DFT results

At the r2SCAN+rVV10 level, A-type La2O3 shows a density of 6.66 g/cm³, an energy above competing phases of -452 meV/atom and a cohesive energy of 7.12 eV/atom. Experiment gives La2O3 (P-3m1) a density of 6.51 g/cm³ (hexagonal, X-ray) and a cohesive energy of 7.03 eV per atom (with the zero-point motion left in, extrapolated to 0 K, from enthalpies of formation and atomisation).